1. mitrofanovite Pt₃Te₄: rev-vdW-DF2 average volume per atom 23.9 Å^3/atom; vs experimental value: volume = 23.21 Å³/atom (diffraction)
2. tetragonal NiAsO₄ [#109]: Boltzmann equation in the hybrid HSE06 (remark: without scattering by spins) ratio of maximum to minimum directional lattice thermal conductivity at 300 K from the Boltzmann transport equation with HSE06 2.91, min. principal κ_L (300 K, BTE, HSE06) 6.67 W/(m·K), κ_l,avg (HSE06, T = 300 K) 10.92 W/(m·K)
3. tetragonal Ag₂GaBSe₄(101) slab [#82]: r2SCAN+rVV10 specific surface energy 0.44 J/m2
4. orthorhombic CaGa [#63]: optB86b-vdW ΔH_f -0.52 eV/atom
5. rhombohedral Nd₂Zn₁₅Ge₂(0001) slab [#166]: DFT (r2SCAN) specific surface energy 1.06 J/m2
6. rhombohedral Pd₃Te₄ [#166]: optB86b-vdW ρ 8.40 g/cm^3, signed distance to the hull of all other phases (positive above) 24 meV/atom, N(E_F) 0.41 per eV per atom
7. Ca2CuZn2P3 [P63/mmc]: an optimally tuned hybrid (PBE-based, with a spin-orbit correction) theoretical direct–fundamental bandgap difference (optimally tuned hybrid functional) 0.38 eV
8. CsSbO3 [Ima2], no spin: r2SCAN+rVV10 ρ 6.40 g/cm^3, atomisation energy per atom 4.09 eV/atom